Computed values

the lithium lanthanum titanium oxide LiLaTi2O6 (#146) was studied in r²SCAN, where its theoretical band gap equals 4.10 eV.

Within r2SCAN+U, the barium cobalt niobium oxide Ba8Co6Nb2O23 (#1) is found to have a theoretical least direct gap of 0.80 eV.

the cesium hafnium fluoride Cs2HfF6 (#225) was studied in DD-r2SCANH with spin-orbit coupling, where its excess of the least direct gap over the band gap by DD-r2SCANH equals 0.05 eV.

the iron molybdenum oxide Fe2Mo3O8 (#8) was studied in r2SCAN+U, where its volume equals 11.7 Å³/atom. In experiments on Fe2Mo3O8 (P63mc), the volume is 11.20 Å³/atom (diffraction).